Q: What does PET-OMat-S (machine-learned potential) give for ordered Sn₀.₅Ge₀.₅N (Ima2)?
A: The average volume per atom is 14 Å³/atom.

Q: What does DFT (PBE) give for ordered Ba₀.₅Sr₁.₅CaMoO₆ (P-4m2)?
A: The average volume per atom is 15 Å³/atom.

Task: estimate the r2SCAN meta-GGA result for NaCl-type YBi.
Answer: average volume per atom 32 Å³/atom

Task: estimate the DFT (PBE) result for CdMn₃Te₄ (P-3m1) (remark: not the ground state).
Answer: average volume per atom 25 Å³/atom

Q: What does DFT (PBEsol) give for MnCoPtNi (Imma)?
A: The average volume per atom is 12 Å³/atom.

Q: What does DFT (PBE) give for Nb₂C (P-3m1)?
A: The average volume per atom is 14 Å³/atom.

Q: What does DFT (PBE) give for HfTa₂C₃ (P-3m1)?
A: The average volume per atom is 12 Å³/atom.

Task: estimate the DFT (PBE) result for sulvanite-type Cu3NbS4 (P-43m).
Answer: average volume per atom 21 Å³/atom
When it is measured, the volume is 20.80 Å³/atom (294 K, diffraction).

Task: estimate the SevenNet-l3i5 (machine-learned potential) result for Pb₄HfSnSb₂O₁₃ (Cm).
Answer: average volume per atom 15 Å³/atom

Task: estimate the DFT (PBE) result for MoSi₂C₃ (Imm2).
Answer: average volume per atom 11 Å³/atom

Q: What does PET-MAD-S 1.6 (machine-learned potential) give for KYS₂ (R-3m)?
A: The average volume per atom is 26 Å³/atom.
In experiments on it, the volume is 25.54 Å³/atom (293 K, diffraction).

Task: estimate the r2SCAN meta-GGA result for In2Al8P5Sb2As3 (Cm).
Answer: average volume per atom 24 Å³/atom